{"compound": "YTaO4 (yttrium tantalate)", "space_group": "P-4m2", "method": "HSE06@PBE", "theoretical smallest direct gap [eV]": 4.754, "expt.": "YTaO4 (C2/c): optical gap = 5.0 eV (single crystal, absorption edge from Tauc plots of polarized transmittance)"}
{"compound": "BiVO3", "space_group": "Pm-3m", "system": "at the lattice parameters of AlBiO3", "method": "DFT (r2SCAN)", "density of states within about 0.2 eV of the Fermi level [states/eV per atom]": 0.621, "spin polarisation near the Fermi level [%]": 76.87}
{"compound": "CsRbIrCl4Br2", "space_group": "I-4m2", "system": "+3.6% biaxial strain in the (001) plane, other dimensions held", "method": "DFT (r2SCAN)", "net moment [μB per atom]": 0.1}
{"compound": "C7H5NO5", "space_group": "P-1", "method": "rVV10", "hole mass (harmonic mean over directions) [m_e]": 2.857}